First-principles data

compound & space group & case & method & remark & result & observed \\
\hline
Cu$_3$OPSe$_3$ & Cm & - & r2SCAN+D3(BJ) & - & calculated minimum direct band gap 0.763 eV & - \\
At$_3$P & R-3 & +0.75% (0001) biaxial strain & PET-MAD-S 1.6+D3(BJ) (machine-learned potential) & doubtful: it relaxed to a cell whose proportions differ from the given one's by over 8% & energy difference ΔE with respect to the unstrained lattice 0.357 meV atom⁻¹; mean in-plane normal stress in the tension-positive convention 0.167 GPa & - \\
BFe$_6$N$_2$ & P-31m & at a pressure of 15 GPa & HSE & - & maximum site-projected spin moment 2.666 μ_B & - \\
MnO$_8$Rh$_2$W & Cmmm & biaxially strained by -3.6% in the (100) plane, cell otherwise fixed & PET-OMat-S (machine-learned potential) & - & energy difference ΔE with respect to the unstrained lattice 48.59 meV atom⁻¹; mean in-plane normal stress in the tension-positive convention -20.71 GPa & - \\
GaNF & C2/m & - & DFT-LDA & - & average electron effective mass 1.27 m₀ & - \\
Al$_6$CuIrPt & P4mm & - & DFT-LDA & - & N(E) within ~0.2 eV of E$_F$ 0.433 states/eV per atom & - \\
B19 PtV & - & +3.6% [100] uniaxial strain, lateral dimensions fixed & GGA-PBEsol & doubtful: the average over energy may be far from the value at the Fermi level itself, and can even change the other way & N(E) within ~0.2 eV of E$_F$ 1.040 states/eV per atom & - \\
AgBiF4 & Pmn21 & - & PET-MAD-S 1.6 (machine-learned potential) & - & average volume per atom 14 Å³/atom & - \\
Ba$_6$HgIn$_3$Zn$_2$ & Immm & +4.5% shear deformation between [010] and [100] & HSE & - & calculated bandgap 0.0 eV & - \\
GePt$_2$Se$_2$Sn & P2$_1$ & -4.5% (001) biaxial strain & r²SCAN & - & energy difference ΔE with respect to the unstrained lattice 74.97 meV atom⁻¹; mean in-plane normal stress in the tension-positive convention -14.08 GPa & - \\
SrO$_2$ (strontium peroxide) & Pa-3 & - & HSE12s & - & calculated minimum direct band gap 5.618 eV & - \\
NiTa$_4$ & I4/m & keeping the Ta$_4$Pd lattice & MGGAC & - & N(E) within ~0.2 eV of E$_F$ 1.056 states/eV per atom & - \\
AlMg$_2$NaS$_3$Se & Cm & +1% (010) biaxial strain & r²SCAN & - & energy difference ΔE with respect to the unstrained lattice 0.845 meV atom⁻¹; mean in-plane normal stress in the tension-positive convention 0.628 GPa & - \\
C4H8N2O2Se & P-1 & +1.5% uniaxial strain along [010] & HSE06+D3 & - & calculated bandgap 3.4 eV & - \\
Fe$_4$NbRh & F-43m & ↑↑ spin arrangement & WC & - & N(E) within ~0.2 eV of E$_F$ 1.093 states/eV per atom; spin polarization near the Fermi level -12.78 %; maximum site-projected spin moment 1.865 μ_B & - \\
SrMg3PbN4 & Cm & +1.5% uniaxial strain along [001] & r²SCAN & - & energy difference ΔE with respect to the unstrained lattice 1.177 meV atom⁻¹; uniaxial stress (tension positive) 1.831 GPa & - \\
CuIrMnZn & F-43m & - & r²SCAN & not the ground state & magnetic moment 1.0 μB per atom & - \\
CsPo & Pbam & - & TASK & - & calculated bandgap 1.6 eV & - \\
AlCu$_6$Sn & P-6m2 & - & GAM & - & E$_f$ -0.1 eV per atom & - \\
C$_{18}$H$_{16}$O$_4$S$_2$ & P2$_1$/c & at a pressure of 4 GPa & M11 & - & calculated minimum direct band gap 8.060 eV & - \\
ZnPo & F-43m & - & PET-MAD-S 1.6 (machine-learned potential) & - & average volume per atom 32 Å³/atom & volume = 31.39 Å³/atom (diffraction) \\
AlInMn$_2$ & P4/mmm & - & HSE & - & average volume per atom 18 Å³/atom & - \\
Co$_4$Cu$_2$NiRh & P4/mmm & - & r²SCAN & - & N(E) within ~0.2 eV of E$_F$ 0.878 states/eV per atom; spin polarization near the Fermi level -67.81 %; C$_{11}$ 60.83 GPa; C$_{12}$ 311.9 GPa; C$_{13}$ 156.8 GPa; C$_{33}$ 278.7 GPa & - \\
CdGaLiSe$_4$Zn & I-4 & +0.75% (110) biaxial strain & r²SCAN & - & hole effective mass (harmonic mean over directions) 0.411 m₀; energy difference ΔE with respect to the unstrained lattice 0.783 meV atom⁻¹; mean in-plane normal stress in the tension-positive convention 0.623 GPa & - \\